First-principles data

Crystal	Space group	Case	Theory	Remark	Result	observed
PdSe2	Pa-3	at 2 GPa	DFT (r2SCAN)	-	theoretical VBM–CBM gap 0.00 eV	PdSe2 (layered pentagonal, Pbca) at ambient pressure: band gap 0.5 eV (optical transmission and reflection)
C13H12N2O2	P-1, #2	under an applied pressure of 3 GPa	HSE06+D3(BJ)	without LO-TO splitting	maximum zone-center phonon frequency (no LO-TO splitting) 3272 cm^-1	-